Calculations on full-Heusler FeCo<sub>2</sub>Ge with r2SCAN yield a magnetization M of 1.50 μB/atom. In the lab, FeCo2Ge (Fm-3m) shows a saturation moment per atom of 1.425 μB (full-Heusler). With PET-OMat-S (machine-learned potential), we obtain for B2 NiSi a polycrystalline shear modulus in the Voigt-Reuss-Hill approximation of 10.51 GPa, a Young's modulus (Voigt–Reuss–Hill average) of 30.90 GPa, a relative energy E<sub>rel</sub> (reference: P213 structure) of 119.8 meV atom⁻¹ and a ν<sub>VRH</sub> of 0.470. Experimentally, NiSi (Pnma) has a Young's modulus of 132 GPa (average for polycrystalline thin film). Calculations on SiO2 in I41/amd with optB88-vdW yield a computed E<sub>g</sub> of 5.89 eV. In experiments on SiO2 (amorphous, fused silica), the band gap is 9.0 eV (298 K). Calculations on GeSi6C7 in R3m with PBE yield an a of 3.118 angstrom, a lattice parameter c of 53.56 angstrom, a crystal density of 3.592 g/cc, an avg. NN distance r<sub>NN</sub> of 1.901 angstrom, a d<sub>min</sub>(C–first shell) of 1.883 angstrom and a first-shell C bond distance (max.) of 2.003 angstrom.